Computed values

- ordered Si₀.₅Ge₀.₅ in P3m1: PET-MAD-S 1.6 (machine-learned potential) V/N 21.4 Å³ per atom
- strontium aluminum tantalate (Sr₂AlTaO₆) in I4/m: PET-OMat-S (machine-learned potential) V/N 12.1 Å³ per atom
- ordered MoSe₁.₅Te₀.₅ in P3m1: PBE+D3(BJ) V/N 20.7 Å³ per atom
- rock-salt indium monotelluride: DFT (PBEsol) V/N 29.2 Å³ per atom [experimental value: volume 29.22 Å³/atom (diffraction)]
- ordered Sc₀.₅In₀.₂₅Al₀.₂₅N in P3m1: PW91 V/N 13.8 Å³ per atom
- K₂As₂SnS₆ in P3̄, +0.75% uniaxial strain along [11-20]: PET-OMat-S (machine-learned potential) V/N 26.9 Å³ per atom [experimental value: unstrained K2As2SnS6 (P-3): volume 25.59 Å³/atom (293 K, diffraction)]
- Hf₅CN₄ in R3̄m, -1.6% biaxial strain in the (0001) plane: PET-MAD-S 1.6 (machine-learned potential) V/N 11.6 Å³ per atom
- Pb2SbTaO6 in Pmm2, at 1.5 GPa: MACE-MPA-0 (machine-learned potential) (remark: doubtful: it relaxed to a cell whose proportions differ from the given one's by over 8%) V/N 16.1 Å³ per atom
- NbSn₂LaO₆ in P4/mmm: DFT (PBEsol) V/N 16.1 Å³ per atom
- zinc-blende boron phosphide in F4̄3m, -1.5% biaxial strain in the (111) plane: GFN1-xTB (tight binding) V/N 11.7 Å³ per atom [experimental value: unstrained BP (F-43m): volume 11.68 Å³/atom (diffraction)]
- Pt₃TiSi₄ in Pm, -1.5% biaxial strain in the (001) plane: r2SCAN meta-GGA V/N 15.1 Å³ per atom
- ordered CsIn₀.₅Al₀.₅H₃ in Fm3̄m: revTPSS V/N 16.6 Å³ per atom